Formula; Space group; Case; experimental value; Functional; Remark; Result
Mg₄SSeTe₂; Pm; pressurized to 0.5 GPa; -; DFT-PBE; -; volume 29.0 Å³ per atom
Zn₄TeSe₃; P4̄3m; -; -; r2SCAN+D3(BJ); -; "directionally averaged hole effective mass (harmonic mean) 0.263 m0; Voigt–Reuss–Hill shear modulus 29.47 GPa; Hill Young's modulus EH 76.58 GPa; elastic constant C11 88.03 GPa; elastic constant C12 51.34 GPa"
GaAs (gallium arsenide); -; (110) in-plane biaxial strain of -0.75%; unstrained GaAs (F-43m): density 5.32 g/cm³ (semi-insulating); DFT-PBE; -; "calculated density 5.117 g/cm³; average nearest-neighbor distance 2.475 Å; minimum distance from As to its nearest neighbors 2.475 Å; distance from arsenic to the furthest atom in its first coordination sphere 2.484 Å; out-of-plane strain ε⊥ for the (110) orientation 0.394 %"
hexagonal Mg₂Ni; -; -; a = 5.18, c = 13.19 Å (Ca), density 3.46 g/cm³ (Mg2Ni type); DFT-PBEsol; -; "a 5.144 Å; lattice parameter c 13.05 Å; calculated density 3.573 g/cm³; average nearest-neighbor distance 2.617 Å; minimum distance from Ni to its nearest neighbors 2.572 Å; distance from nickel to the furthest atom in its first coordination sphere 2.656 Å"
ScAlBN3; P3m1; -; -; DFT-r2SCAN; -; "calculated density 3.384 g/cm³; average nearest-neighbor distance 1.762 Å; a 3.053 Å; lattice parameter c 7.585 Å; average distance from the Sc site to its 4 nearest neighbors 2.023 Å"
Cd₂HgTe₃; I4̄m2; (001) in-plane biaxial strain of -2.4%; -; PET-OMAD-S (machine-learned potential); -; "energy difference ΔE with respect to the unstrained lattice 4.386 meV/atom; average in-plane normal stress (+ tensile, − compressive) -0.884 GPa"
ZrMoSi2; Pmm2; -; -; DFT-PBEsol; -; minimum optical phonon frequency ω_min at the Γ point (imaginary modes negative) 167.0 1/cm
TaNbSe₃; P2₁/m; under uniaxial strain of -3% in the [010] direction; -; PET-OMAD-S (machine-learned potential); -; volume 19.3 Å³ per atom
LuTaS₂Se₂; -; 2D sheet, isotropic in-plane strain of +1%; -; RPBE; doubtful; EA 5.61 eV
Ba2NbSnO6; I4/m; on the lattice of Sr2NbSnO6; -; DFT-PBEsol; -; mean density of states in a window of roughly ±0.2 eV centred on EF 0.783 states/eV per atom
CaSrO₄; I422; under uniaxial strain of -1.5% in the [001] direction; -; HSE06@PBE; -; computed min. direct gap 5.342 eV
WN; P63mc; -; -; DFT-PBE; -; mean density of states in a window of roughly ±0.2 eV centred on EF 0.687 states/eV per atom
Ni₅Au₇AgIn₃; Amm2; -; -; r2SCAN+rVV10; doubtful: it includes the strain energy of another functional's geometry; heat of formation 0.01 eV/atom
GaSe (gallium selenide); -; 2D sheet; -; HSE06@PBE; -; EA 3.68 eV
InGaSe₂; P6₃mc; -; -; PBE+D3(BJ); -; "directionally averaged hole effective mass (harmonic mean) 0.137 m0; Voigt–Reuss–Hill shear modulus 16.25 GPa; Hill Young's modulus EH 41.03 GPa; elastic constant C11 74.43 GPa; elastic constant C12 22.07 GPa"
PbSiCSn; Pmm2; -; -; PET-OMat-S (machine-learned potential); -; minimum optical phonon frequency ω_min at the Γ point (imaginary modes negative) 44.54 1/cm
AgCuIn2Se4; Fmm2; -; -; DFT-PBE; -; relative energy vs. I4̄ ordering 1.780 meV/atom
C₅Si; P3m1; (0001) in-plane biaxial strain of -0.75%; -; DFT-PBEsol; -; electron band mass 0.41 m0
cubic germanium telluride; Fm3̄m; -; a = 5.996 Å (rock salt), density 6.14 g/cm³ (halite); DFT-PBEsol; -; "a 5.904 Å; calculated density 6.463 g/cm³; average nearest-neighbor distance 2.952 Å"
SiCO₄; P2₁; -; -; HSE06@PBE; -; computed min. direct gap 8.472 eV
ZrNBr (zirconium nitride bromide); Pmmn; -; volume 21.37 Å³/atom (diffraction); r2SCAN+D3(BJ); -; volume 21.5 Å³ per atom
Co4HfZrGe4; Cmmm; -; -; DFT-PBEsol; -; volume 14.1 Å³ per atom
SrPbHfTiO₆; Pmmm; -; -; mBJ; -; directionally averaged hole effective mass (harmonic mean) 0.608 m0
SrCaNb₂O₆; P4/mmm; -; -; optB86b-vdW; doubtful: it includes the strain energy of another functional's geometry; heat of formation -2.94 eV/atom
GaAlB₂N₄; Amm2; -; -; SevenNet-l3i5+D3(BJ) (machine-learned potential); -; elastic-constant Debye temperature TD 983.1 K
CuInSe₂ (copper indium diselenide); Pmn2₁; -; CuInSe2 (chalcopyrite, I-42d): density 5.77 g/cm³; DFT-PBE; -; "calculated density 5.458 g/cm³; average nearest-neighbor distance 2.489 Å"
MgZn₄O₅; Cm; +2% equibiaxial strain in (100), other strain components zero; -; rigid-ion Morse (force field); -; "energy difference ΔE with respect to the unstrained lattice 9.039 meV/atom; average in-plane normal stress (+ tensile, − compressive) 5.890 GPa"
Mg; Im-3m; -; -; DFT-PBEsol; -; "mean density of states in a window of roughly ±0.2 eV centred on EF 0.424 states/eV per atom; average band velocity magnitude at EF 11.27 10⁵ m/s; elastic constant C11 35.45 GPa; elastic constant C12 37.89 GPa; elastic constant C44 32.01 GPa"
VPtSe₄; P2/m; -; -; DFT-PBE; -; computed energy band gap 0.00 eV
BaB₂ZrO₆; R3̄; (0001) in-plane biaxial strain of -2%; -; HSEsol; -; computed min. direct gap 6.492 eV
Co3Bi2Te2; C2/m; -; -; WC; -; heat of formation 0.09 eV/atom
Lu₄Se₃S; Pm3̄m; -; -; PW91; -; heat of formation -1.60 eV/atom